[MEAM (force field)] Pt2Mo-type VNi₂, (010) surface plane, film thickness 7.1 Å: E_surf = 2.53 J/m^2
[DFT (PBE)] Pb₂SeTe [#26], (010) surface plane, film thickness 7.5 Å (remark: doubtful: it includes the strain energy of another functional's geometry): E_surf = 0.25 J/m^2
[DFT (PBEsol)] c-BAs: mean atomic volume = 13.6 A^3/atom [expt.: volume = 13.63 Å³/atom (diffraction)]
[DFT (PBE)] YAgPb [#189], (101̄0) surface plane, film thickness 19.6 Å: E_surf = 1.03 J/m^2